{"formula": "PbB2ZrS3O3", "sg": "P1", "xc": "HSE", "average volume per atom [A^3/atom]": 17.9}
{"formula": "tetragonal LaRuRhAs2", "sg": "No. 119", "xc": "HSE", "average volume per atom [A^3/atom]": 18.9}
{"formula": "tetragonal TaNi2Cu", "sg": "No. 119", "xc": "r²SCAN", "average volume per atom [A^3/atom]": 12.4}
{"formula": "B1 ScSe", "case": "(110) biaxial strain, ε = +1.5%", "xc": "MS2", "average volume per atom [A^3/atom]": 20.6, "observed": "unstrained ScSe (Fm-3m): volume 20.09 Å³/atom (diffraction)"}
{"formula": "MgZn3S2Se2", "sg": "R3m", "case": "+1% uniaxial strain along [0001]", "xc": "r²SCAN", "average volume per atom [A^3/atom]": 22.0}
{"formula": "trigonal Li3YSc2S3Te3", "sg": "No. 157", "case": "(10-10) biaxial strain, ε = -0.8%", "xc": "r²SCAN", "average volume per atom [A^3/atom]": 24.6}
{"formula": "NaAg3SnSe4", "sg": "P-43m", "xc": "LDA", "average volume per atom [A^3/atom]": 27.6}
{"formula": "IrNiGe2", "sg": "Pmc21", "xc": "r²SCAN", "average volume per atom [A^3/atom]": 14.5}
{"formula": "α-Ti", "sg": "P63/mmc", "case": "+1% uniaxial strain along [11-20]", "xc": "MEAM (force field)", "average volume per atom [A^3/atom]": 17.7, "observed": "unstrained Ti (P63/mmc): volume 17.66 Å³/atom (diffraction)"}
{"formula": "orthorhombic ordered CdSe0.5Te0.5", "sg": "No. 31", "xc": "Stillinger-Weber (force field)", "average volume per atom [A^3/atom]": 30.7}
{"formula": "orthorhombic Sc4Bi2AsTe", "sg": "No. 65", "xc": "PET-MAD-S 1.6 (machine-learned potential)", "average volume per atom [A^3/atom]": 25.2}
{"formula": "orthorhombic ordered Si0.5Ge0.125Sn0.375", "sg": "No. 25", "case": "at 1 GPa", "xc": "r²SCAN", "average volume per atom [A^3/atom]": 25.1}